| Formula | Space group | Case | measured | Method | Result |
|---|---|---|---|---|---|
| ThB₂P₂O₁₀ | Cc, #9 | - | - | r2SCAN meta-GGA | ε∞ 2.49; min. optical phonon freq. (Γ point) 41 cm⁻¹; ω_max(Γ) with LO–TO splitting 1529 cm⁻¹ |
| delafossite CuRhO₂ | - | temperature: 300 | - | Boltzmann equation in PBEsol | average phonon thermal conductivity at 300 K from Boltzmann transport with the PBEsol functional 62.49 W/(m·K); lattice thermal conductivity along the least conductive direction at 300 K (BTE, PBEsol) 59.85 W/(m·K); κL,max/κL,min at 300 K from the PBEsol phonon BTE 1.07; mean relative phonon linewidth at 300 K (BTE, PBEsol) 1.0 %; fraction of lattice thermal conductivity due to wave-like tunneling at 300 K from the Boltzmann transport equation with PBEsol 0.0 % |
| beta-SrCN2 | R-3m | - | - | r²SCAN, of the electrons alone, at long wavelengths | optical refractive index 1.737; birefringence Δn 0.410 |
| LuMgPd2 | P4/mmm | - | - | r²SCAN, from the optical spectrum | intraband plasma energy ħω_p 6.37 eV |
| CsAs | P-62m | - | - | r²SCAN+rVV10 | calculated Kane energy EP of the lowest direct interband transition 0.00 eV; calculated blueshift of the optical absorption onset from the electronic band gap 0.24 eV |
| Lu4Ni2C4N | Pmm2 | - | - | r²SCAN+rVV10 | magnetization M 0.0 Bohr magnetons per atom |
| Li2RhH3 | Immm | - | - | r2SCAN meta-GGA | magnetization M 0.0 Bohr magnetons per atom |
| ScHf2Os3Si3 | Amm2 | - | - | r²SCAN+rVV10, from the Fermi surface | direction-averaged plasma frequency 3.95 eV |
| paraguanajuatite (Bi₂Se₃) | - | - | - | rev-vdW-DF2 | magnetization M 0.0 Bohr magnetons per atom |
| Cs2LiScCl6 | Fm-3m | - | Cs2LiScCl6 (R-3m): volume = 27.66 Å³/atom (diffraction) | r²SCAN+rVV10 | mean atomic volume 26 Å³ per atom |
| SrCd₂Ge₂ | I4/mmm, #139 | - | - | r2SCAN meta-GGA | hyperbolic bandwidth 0.00 eV; metric chroma (C*) 1; lightness L* 77; CIE a* -1; b* component in CIE L*a*b* color space -1; lowest principal plasma energy 3.66 eV |
| KVO₃ | Amm2, #38 | - | - | r2SCAN meta-GGA | magnetization M 0.0 Bohr magnetons per atom |
| NaGe₂N₃ | Cmc2₁, #36 | - | - | r2SCAN meta-GGA | formation energy -0.3 eV/atom |
| CeP₂O₇ | Pca2₁, #29 | - | - | r2SCAN meta-GGA | magnetization M 0.0 Bohr magnetons per atom |
| In₄SnTeI₄ | I4, #79 | - | - | r²SCAN+rVV10 | mean atomic volume 39 Å³ per atom |
| ScIrAs | Pnma | - | - | r2SCAN meta-GGA | density 10.51 g/cm³; decomposition energy (negative if stable) 28 meV/atom; E_coh 5.73 eV/atom; DOS at the Fermi level 0.52 per eV per atom |
| double perovskite LiSr₂ReO₆ | I4/m, #87 | - | - | r²SCAN, of the electrons alone, at long wavelengths | optical refractive index 2.080; birefringence Δn 0.007 |
| CdBeTe₂ | I4̄2d, #122 | - | - | an optimally tuned hybrid (PBE-based) | optimally tuned αSR 34.9 %; mean-square spread of the Wannier orbital chosen for optimal tuning 3.55 Å² |
| Sn(OH)₂ | C2/c, #15 | - | - | r²SCAN+rVV10 | mean atomic volume 11 Å³ per atom |
| Li₂SnTeO₆ | Pnn2, #34 | - | - | r2SCAN meta-GGA | density 5.41 g/cm³; decomposition energy (negative if stable) -10 meV/atom; E_coh 4.32 eV/atom |
| GaZr₂AsTe₂ | P4̄m2, #115 | - | - | r2SCAN meta-GGA | formation energy -1.0 eV/atom |
| Na₂InO₂F | Pmmn, #59 | - | - | r2SCAN meta-GGA | magnetization M 0.0 Bohr magnetons per atom |
| Pb₂ThSe₄ | I4̄2d, #122 | - | - | r²SCAN+rVV10 | density 8.58 g/cm³; decomposition energy (negative if stable) 58 meV/atom; E_coh 4.54 eV/atom |
| ZnGaSnP3 | Cm | - | - | DD-r²SCANH with spin-orbit coupling | smallest vertical gap relative to the band gap Eg, both from DD-r2SCANH 0.05 eV |
| Li₂Pt₂B | P4/mbm, #127 | - | - | r2SCAN meta-GGA | formation energy -0.6 eV/atom |
| Y₂IrGe₂ | C2/m, #12 | - | - | r²SCAN+rVV10 | net transport spin polarization along the majority-spin direction 0.0 %; rms group velocity of electrons at the Fermi energy 4.20 10⁵ m/s; minimum plasma frequency over all directions 2.39 eV; ρλ product 26.1 10⁻¹⁶ Ω m²; ρ × λ (best axis) 20.0 10⁻¹⁶ Ω m²; ρ × λ (worst-case axis) 35.0 10⁻¹⁶ Ω m² |
| MoBeB₄ | P6̄m2, #187 | - | - | r2SCAN meta-GGA | mean atomic volume 8 Å³ per atom |
| NaCaTi₂VSiO₁₀ | P2₁, #4 | - | - | r2SCAN meta-GGA | calculated bandgap energy 3.2 eV |
| berlinite (AlPO4) | P3121 | - | formation enthalpy = -1734 kJ/mol (298.15 K, HF solution calorimetry of Juza et al.) | r2SCAN meta-GGA | formation energy -2.9 eV/atom |
| NbNBr₂ | P2₁/m, #11 | - | - | r²SCAN+D4 | mean atomic volume 28 Å³ per atom |
| NbS | I41md | - | - | r2SCAN meta-GGA | formation energy -1.1 eV/atom |
| BaZr₂SbTe₅ | Imm2, #44 | - | - | r²SCAN+rVV10 | formation energy -1.0 eV/atom |